[DFT-PBEsol] tantalum(IV) carbide (space group P6_3mc, hexagonal), lattice fixed to that of TaN: density of states within about 0.2 eV of the Fermi energy = 0.745 states/eV per atom, mean Fermi speed = 3.924 10⁵ m/s
[DFT-PBEsol] Hf5Nb3C8 (space group P4/mmm, tetragonal): calculated E_gap = 0.00 eV
[DFT-PBEsol] Ta2O5 (space group Pmm2), +3% uniaxial strain along [010]: calculated minimum direct band gap = 2.600 eV; vs experiment: unstrained Ta2O5 (Amm2): band gap 4.0 eV (powder, diffuse reflectance)
[RPBE] Sn3SiO8 (space group Immm, orthorhombic): hole conductivity effective mass (directional harmonic mean) = 1.473 m_e
[DFT-PBEsol] TiRu2Al (space group Fm-3m, cubic), lattice fixed to that of TiNi2Al: mean nearest-neighbour distance = 2.523 Å, mean bond length between the Ru site and its 8 nearest neighbours = 2.523 Å
[HSE06@PBE] RbLaZr2O6 (space group Amm2): calculated E_gap = 5.16 eV
[DFT-PBE] lanthanum oxyselenide (space group P-3m1, trigonal), -3% isotropic strain within the (0001) plane: strain energy per atom = 21.08 meV atom⁻¹, average in-plane stress (tensile positive) = -5.590 GPa
[LAK] Fe2Co3Pt3 (space group P-4m2, tetragonal), lattice fixed to that of Fe2Co3Ni3: magnetization M = 1.52 μB/atom
[DFT-PBE] InAl2Sb3 (space group Cm, monoclinic), Cm ordering, 44% unlike pairs: ΔHf = -0.13 eV/atom
[MEAM (force field)] PtNi5 (space group Cmmm), -1% uniaxial strain along [001]: strain energy per atom = 0.443 meV atom⁻¹, uniaxial stress (tension positive) = -1.232 GPa
[MACE-MPA-0 (machine-learned potential)] Cs2HgS2 (space group Pbam), -2.4% biaxial strain in the (010) plane: volume per atom = 37.8 Å³ per atom
[rev-vdW-DF2] SnCdO2 (space group P4/nmm, tetragonal): ΔHf = -1.06 eV/atom
[DFT-r2SCAN] Al4Ga3As7 (space group R3m, rhombohedral): conduction-band effective mass = 0.09 m_e
[DFT (LDA)] SiGe (space group P3m1, trigonal), +3.6% isotropic strain within the (0001) plane: lowest q = 0 optical phonon frequency ν_opt (minus sign if imaginary) = 64.47 cm^-1
[DFT-r2SCAN] lanthanum platinum bismuthide (space group F-43m, cubic), lattice fixed to that of DyPtBi: VRH shear modulus G = 45.90 GPa, Young's modulus (Voigt–Reuss–Hill average) = 123.3 GPa, c11 = 214.6 GPa, c12 = 88.66 GPa, c44 = 37.08 GPa, Poisson's ratio νH in the Hill approximation = 0.343
[DFT (LDA)] MgZnSe2 (space group P3m1, trigonal): bulk modulus = 58 GPa